Calculated properties

formula; symmetry; case; theory; remark; result; experimental value
CaH2; P42/mnm; -; B3PW91; doubtful: it includes the strain energy of another functional's geometry; relative total energy (P63/mmc phase taken as zero) 34.25 meV per atom; -
PbTi5; Cmmm; -; r2SCAN meta-GGA; -; formation energy per atom -0.09 eV per atom; -
Mg2C; Fm-3m; -2.25% (001) biaxial strain; GGA-PBEsol; -; "directional harmonic mean hole mass ⟨1/m_h*⟩⁻¹ 0.683 m0; E_strain 12.80 meV per atom; avg. in-plane stress (+ = tension) -7.141 GPa"; -
Mo5Ti4Al; P4/mmm; -; GGA-PBEsol; doubtful; density of states within about 0.2 eV of the Fermi energy 1.203 states/eV per atom; -
ZnSiO3; R32; -0.5% (0001) biaxial strain; PBEsol+D3; doubtful; directional harmonic mean hole mass ⟨1/m_h*⟩⁻¹ 1.275 m0; -
Ni2ZrSi2; I4/mmm; -; CHGNet 0.3.0 (machine-learned potential); -; volume 13.8 Å³ per atom; volume 13.61 Å³/atom (diffraction)
CrCa2O3Br; P4/nmm; -; HSE06+D3(BJ); not the ground state; electron effective mass 1.84 m0; -
AlGa3In2As6; P1; -; GGA-PBEsol; -; volume 24.5 Å³ per atom; -
AlNF; C2/m; constrained to the InNF lattice; rVV10; doubtful; electron effective mass 0.67 m0; -
ordered Mg0.25Hg0.75Se0.5Te0.5; Cmm2; constrained to the MgCd3Se2Te2 lattice; HSE06 hybrid DFT; -; "R at 589 nm 29.25 %; 589 nm refractive index 3.299; 193 nm refractive index 2.150; extinction coefficient at 193 nm 1.534"; -
PtSn2HfSe8; P2/m; -; rev-vdW-DF2; -; volume 25.3 Å³ per atom; -
CoV4Nb; F-43m; -; GAM; -; "density of states within about 0.2 eV of the Fermi energy 1.051 states/eV per atom; spin polarization near the Fermi level 8.74 %; largest atomic spin magnetic moment 1.915 μB"; -
Rb2SiH6; Fm-3m; -1% (111) biaxial strain; HSE06 hybrid DFT; -; electron effective mass 0.44 m0; -
CoTaSc2; Imm2; -; HSE06 hybrid DFT; -; bulk modulus B 109 GPa; -
ordered Ge0.5Si2.5N4; I-4; -; GGA-PBEsol; -; low-frequency dielectric constant 9.8; -
NbCs3Se2Te2; Fmm2; -; r²SCAN+rVV10+SOC; -; volume 43.7 Å³ per atom; -
InB2N2P; P3m1; -; r2SCAN meta-GGA; -; volume 11.1 Å³ per atom; -
RbGeO; I4/mmm; -; MN12-L; -; density of states within about 0.2 eV of the Fermi energy 0.198 states/eV per atom; -
GaAgMgBa; R3m; uniaxially strained by +3.6% along [0001]; LAK; -; "density of states within about 0.2 eV of the Fermi energy 0.610 states/eV per atom; average v_F 3.947 10⁵ m/s"; -
NbGaF8; Cmmm; -; rev-vdW-DF2; doubtful: two programs disagree under rev-vdW-DF2; calculated direct gap E_g,dir 3.383 eV; -
Cu2CdSiSe4; I-42m; on the lattice of Cu2CdGeSe4; PBE0; -; "threshold energy for strong absorption (10 per micrometer) 3.125 eV; R at 589 nm 24.12 %; 589 nm refractive index 2.926; extinction coefficient at 589 nm 0.107; 193 nm refractive index 2.482; extinction coefficient at 193 nm 1.399"; -
Ruddlesden-Popper ZrBa2O4; I4/mmm; under +4.5% shear between [001] and [100]; r2SCAN meta-GGA; doubtful; electron effective mass 0.56 m0; -
Os4O5; Cmcm; -; PET-OMat-S (machine-learned potential); -; "shear modulus (VRH average) 54.08 GPa; Hill-averaged Young's modulus 146.2 GPa; Voigt-Reuss-Hill Poisson ratio ν_VRH 0.352; polycrystalline longitudinal elastic wave velocity v_l 4.399 km s⁻¹; shear sound speed (polycrystalline) 2.104 km s⁻¹; Debye characteristic temperature from elastic data 301.9 K"; -
TiZr2Se3Te3; P3m1; under 3 GPa; HSE06+D3(BJ); -; density of states within about 0.2 eV of the Fermi energy 0.169 states/eV per atom; -